Formula  Space group  System  Functional  Remark  Result  experiment
Tl4O3  P21/m  -  PBE+D3(BJ)  -  formation energy per atom -0.7 eV/atom  -
rock salt columbium carbide  Fm-3m  -  SCAN  -  DOS at the Fermi level 0.354 states/eV per atom; average Fermi velocity 8.499 10⁵ m/s  -
CaF2  Fm-3m  -1% biaxial strain in the (111) plane  DFT (PBE)  -  theoretical E_gap 7.8 eV  unstrained CaF2 (Fm-3m): band gap = 12.0 eV
LaYBr3Cl3  P-6  -  PET-MAD-S 1.6 (machine-learned potential)  -  mean atomic volume 27 Å^3/atom  -
germanium monophosphide  -  free-standing 2D crystal, +1% equibiaxial in-plane strain  DFT (r2SCAN)  -  ionisation energy 5.9 eV  -
InB2Sb3  P3m1  -  PET-OMAD-S (machine-learned potential)  -  stiffness matrix element C44 6.87 GPa  -
LuLaTe6  -  sheet, +1.2% biaxial strain in its plane  DFT (PBE)  -  strain energy per atom 4.006 meV/atom; avg. in-plane σ2D (tension > 0) 2.043 N/m  -
calcium titanium trioxide  Pm-3m  fixed SrTiO3 cell  MACE-MPA-0 (machine-learned potential)  -  bulk elastic modulus 152 GPa  unstrained CaTiO3 (Pnma): bulk modulus = 175 GPa (ultrasonic interferometry)
W2Mo  I4/mmm  -  SevenNet-0 (machine-learned potential)  -  formation energy per atom 0.0 eV/atom  -
Cd2SeTe  P-6m2  at 1.5 gigapascals  DFT (PBE)  -  volume change -2.634 %  -
Ca5ZnO6  P-6m2  +1.5% biaxial strain in the (0001) plane  PBE+D3  -  average electron effective mass 0.47 mₑ  -
ZrTa  Pm-3m  -  PET-OMat-S (machine-learned potential)  -  bulk elastic modulus 116 GPa  -
HfZrTi2O8  C222  +1.5% biaxial strain in the (001) plane  DFT (PBE)  -  theoretical E_gap 2.2 eV  -
ScTi3O4  Cmmm  -  MACE-MPA-0 (machine-learned potential)  -  VRH shear modulus G 66.12 GPa; isotropic Young's modulus in the Voigt–Reuss–Hill (VRH) scheme 179.9 GPa  -
GeSi2C2Sn  Imm2  +0.75% equibiaxial strain in (010)  DFT (PBEsol)  -  mean atomic volume 15 Å^3/atom  -
Ge3Si  Cm  -  PET-MAD-S 1.6 (machine-learned potential)  -  formation energy per atom 0.0 eV/atom  -
WZ aluminium arsenide  -  -  DFT (PBEsol)  -  lattice constant a 4.008 Å; c lattice constant 6.587 Å; density ρ 3.692 g/cm³; nearest-neighbor distance averaged over all atoms 2.457 Å  AlAs (phase not stated): density = 3760 kg/m³ (4 K)
CaCdGeP2  P63mc  uniaxially strained by -2% along [11-20]  DFT (PBEsol)  -  lattice constant a 3.958 Å; c lattice constant 16.80 Å; density ρ 4.242 g/cm³; nearest-neighbor distance averaged over all atoms 2.559 Å; shortest Cd nearest-neighbour distance 2.508 Å; longest Cd–neighbour distance in the first coordination sphere 2.641 Å  -
RhCu2  P-3m1  -  DFT (PBEsol)  -  mean atomic volume 12 Å^3/atom  -
cubic perovskite SrNbO3  Pm-3m  -  DFT (r2SCAN)  doubtful  density of electronic states g(E) within roughly 0.2 eV on either side of the Fermi level 0.243 states/eV per atom  -
SnGeSe2  Cmc21  +2.4% equibiaxial strain in (100)  rev-vdW-DF2  -  lattice constant a 5.845 Å; cell length b 6.037 Å; c lattice constant 12.18 Å; density ρ 5.400 g/cm³; nearest-neighbor distance averaged over all atoms 2.683 Å; shortest Se nearest-neighbour distance 2.608 Å  -
Ru2GaBi  P21  -  revTPSS  -  density of electronic states g(E) within roughly 0.2 eV on either side of the Fermi level 0.720 states/eV per atom  -
GaBN2  P3m1  -  MACE-MPA-0 (machine-learned potential)  -  bulk elastic modulus 197 GPa  -
alpha-tin(II) oxide  -  -  PBE+D3(BJ)  -  mean atomic volume 17 Å^3/atom  volume = 18.13 Å³/atom (296 K, diffraction)
Zr2Rh4AlSb  R-3m  +2% equibiaxial strain in (0001)  DFT (r2SCAN)  -  lattice constant a 4.575 Å; c lattice constant 22.25 Å; density ρ 9.176 g/cm³; nearest-neighbor distance averaged over all atoms 2.620 Å; shortest Sb nearest-neighbour distance 2.886 Å; longest Sb–neighbour distance in the first coordination sphere 3.242 Å  -
Pb3TiZr2O9  Cmmm  at 6 GPa  DFT (r2SCAN)  -  mean atomic volume 13 Å^3/atom  -
W4Ag3  Fmm2  -  SevenNet-l3i5 (machine-learned potential)  -  formation energy per atom 0.4 eV/atom  -
Ba2AlTaO6  P4/mmm  -  PET-OMat-S (machine-learned potential)  without LO-TO splitting  top zone-centre optical mode 677 cm⁻¹  -
HfZr2TiO8  Pm  uniaxially strained by +1% along [001]  DFT-LDA  -  mean atomic volume 19 Å^3/atom  -
Ga2AlP3  I-4m2  -2.4% equibiaxial strain in (001)  PET-MAD-S 1.6 (machine-learned potential)  -  mean atomic volume 20 Å^3/atom  -
B20 CoSi  P213  +4.5% shear strain between [001] and [110]  DFT (PBE)  without LO-TO splitting  top zone-centre optical mode 437 cm⁻¹  unstrained CoSi (B20 cubic, P213): highest zone-centre phonon = 423.4 cm⁻¹ (single crystal, 40 K, inelastic neutron scattering)
NaFe4BiO8  R3m  -  SevenNet-0 (machine-learned potential)  not the ground state  mean atomic volume 12 Å^3/atom  -